DFT results

Ga₃AsSb₂ (space group Imm2, orthorhombic) | DFT-PBE (remark: without LO-TO splitting) | top zone-centre optical mode: 240 cm-1
ordered In₀.₅Ga₀.₅N (space group P3m1, trigonal), +1.2% shear strain between [0001] and [1-100] | DFT (LDA) (remark: without LO-TO splitting) | top zone-centre optical mode: 668 cm-1
K2ClBr (space group R-3m), +1.5% uniaxial strain along [11-20] | DFT-PBE (remark: without LO-TO splitting) | top zone-centre optical mode: 141 cm-1
tellurium-I | rSCAN (remark: doubtful: it relaxed to a cell whose proportions differ from the given one's by over 8%; without LO-TO splitting) | top zone-centre optical mode: 142 cm-1 [experimental value: highest zone-centre phonon 140 cm⁻¹ (trigonal, 300 K, Raman scattering)]